First-principles data

At the PBEsol level, Ba$_{2}$CdSeO$_{6}$ (Fm-3m) shows a Voigt–Reuss–Hill shear modulus of 62.76 GPa, an aggregate Young's modulus Y (VRH) of 161.8 GPa, a single-crystal elastic constant C11 of 215.6 GPa, a single-crystal elastic constant C12 of 84.38 GPa, a single-crystal elastic constant C44 of 60.94 GPa and a VRH Poisson's ratio of 0.289.
At the GAM level, CoNiFe (Imm2) shows a N(E) within ~0.2 eV of E$_{F}$ of 1.128 states/eV per atom, an average electron speed at the Fermi level of 2.466 10⁵ m/s, a spin polarization around the Fermi energy of -76.41 % and a largest local magnetic moment (spin contribution) of 2.836 μB.
According to r²SCAN+rVV10, LaCu2InO4 (P-3m1) (+3% biaxial strain in the (0001) plane) has a cell volume per atom of 16.4 Å3/atom.
At the r²SCAN level, Ba4PoTe3 (Pm-3m) (+2.4% biaxial strain in the (001) plane, other dimensions held) (remark: without LO-TO splitting) shows a highest-frequency Γ mode without LO–TO splitting of 96 cm-1.
According to PBEsol+SOC, NiO (P3m1) has a N(E) within ~0.2 eV of E$_{F}$ of 0.966 states/eV per atom, a largest local magnetic moment (spin contribution) of 1.408 μB and a largest magnitude of the atomic orbital moment μ$_{L}$ of 0.115 μB. In the lab, NiO (rock salt, Fm-3m) shows an ordered moment of 2 μB (for Ni).
According to PBEsol, Co$_{2}$Pt$_{3}$Cu (P4/mmm) has a cell volume per atom of 13.1 Å3/atom.
At the MEAM (force field) level, Co$_{2}$Fe$_{3}$ (C2/m) (biaxially strained by +2.4% in the (001) plane, cell otherwise fixed) (remark: without LO-TO splitting) shows a highest-frequency Γ mode without LO–TO splitting of 260 cm-1.
According to PET-OMAD-S (machine-learned potential), MgMoN2 (P63/mmc) (+4.5% biaxial strain in the (10-10) plane) has a lowest zone-center optical phonon frequency (negative if imaginary) of 97.44 cm-1.
According to MACE-MPA-0 (machine-learned potential), ordered Cs$_{0.5}$Rb$_{0.5}$HgBi (P4mm) has a bulk modulus K of 13 GPa.
At the r²SCAN level, CrMn2Ga (Fm-3m) (+1.2% biaxial strain in the (001) plane) (remark: doubtful: the run may have ended in a false, metastable or unconverged electronic or spin state; without LO-TO splitting) shows a highest-frequency Γ mode without LO–TO splitting of 250 cm-1.
At the PET-OMAD-S (machine-learned potential) level, Hf2Pt2AlSb (I-42d) shows a formation energy of -0.99 eV per atom.
According to RS-DDH, ordered Cd$_{0.375}$Hg$_{0.25}$Zn$_{0.375}$S (P3m1) (under 1.5 GPa) has a computed min. direct gap of 1.746 eV.
According to HSE06, 2H-Si has a computed band gap of 0.96 eV. Measurements on it find a band gap of 1.2 eV (4-layer polytype, optical transmission).
At the HSE06 level, TaMo$_{2}$N (Cmmm) shows a computed band gap of 0.00 eV.
According to r²SCAN, GaB$_{4}$As$_{5}$ (Cm) has a formation energy of -0.07 eV per atom.
At the PET-OMat-S (machine-learned potential) level, Hf2PdAu (Fm-3m) shows a lowest zone-center optical phonon frequency (negative if imaginary) of 33.87 cm-1.